{"compound": "Eu2O2(SO4)", "space_group": "C2/c", "method": "GGA-PBE", "spin magnetic moment of Eu [μB]": 6.04, "spin magnetic moment of O [μB]": 0.25}
{"compound": "rock-salt SrO", "method": "BLYP", "average volume per atom [A^3/atom]": 18, "measured": "volume 14.99 Å³/atom (diffraction)"}
{"compound": "zinc-blende GaP", "space_group": "F-43m", "method": "AM05", "c33 [GPa]": 133, "c44 [GPa]": 68.0, "c66 [GPa]": 68.0, "measured": "C44 70.33 GPa (single crystal, 300 K)"}
{"compound": "cubic BaSnO₃", "system": "at the r2SCAN geometry", "method": "CAM-B3LYP", "theoretical minimum direct energy gap [eV]": 5.95, "measured": "smallest direct gap 3.57 eV (cubic perovskite, single crystal, 300 K, STEM-EELS)"}
{"compound": "willemite-type Zn₂GeO₄", "method": "vdW-DF2", "average volume per atom [A^3/atom]": 15, "measured": "volume 13.41 Å³/atom (diffraction)"}
{"compound": "Cr3 Si1", "space_group": "Pm-3n", "method": "B3LYP", "theoretical minimum direct energy gap [eV]": 0.66}
{"compound": "A15 Nb₃Pb", "method": "LDA", "net magnetization [μ_B/atom]": 0.0}
{"compound": "rock-salt SrSe", "space_group": "Fm-3m", "method": "HSEsol", "incompressibility [GPa]": 47, "measured": "bulk modulus 43 GPa (rock-salt)"}
{"compound": "xenotime YPO₄", "space_group": "I4₁/amd", "method": "B3LYP", "theoretical minimum direct energy gap [eV]": 8.19, "measured": "optical gap 8.55 eV (powder, 7 K, exciton peak in VUV luminescence excitation spectrum)"}
{"compound": "Al2 Fe3 O12 Si3", "space_group": "Ia-3d", "method": "HSEsol", "spin magnetic moment of Fe [μB]": 3.56}
{"compound": "rhombohedral S", "space_group": "R-3", "method": "LDA", "average volume per atom [A^3/atom]": 20, "measured": "volume 24.10 Å³/atom (diffraction)"}
{"compound": "skutterudite CeRu₄Sb₁₂", "method": "PBE0", "theoretical electronic band gap [eV]": 0.0, "measured": "optical gap 0.05 eV (charge hybridization gap, metallic conduction, low temperature, optical conductivity)"}
{"compound": "B4 K2 O7", "space_group": "P-1", "method": "revTPSS", "ΔEf [eV atom⁻¹]": -2.4, "measured": "B4 K2 O7 (phase not stated): formation enthalpy -796.9 kcal/mol (polycrystal, 298 K, solution calorimetry)"}
{"compound": "orthorhombic LaInO3", "space_group": "Pnma", "system": "on the r2SCAN structure", "method": "G₀W₀@r2SCAN, plus r2SCAN's shift by spin-orbit coupling", "theoretical minimum direct energy gap [eV]": 4.70}
{"compound": "Ce1 Cl1 O4 W1", "space_group": "Pc", "method": "HSEsol", "remark": "in its own antiferromagnetic order", "net magnetization [μ_B/atom]": 0.0}
{"compound": "CrB-type HfPt", "method": "rVV10", "a-axis lattice constant [angstrom]": 3.419, "lattice parameter b [angstrom]": 10.424, "lattice parameter c [angstrom]": 4.351}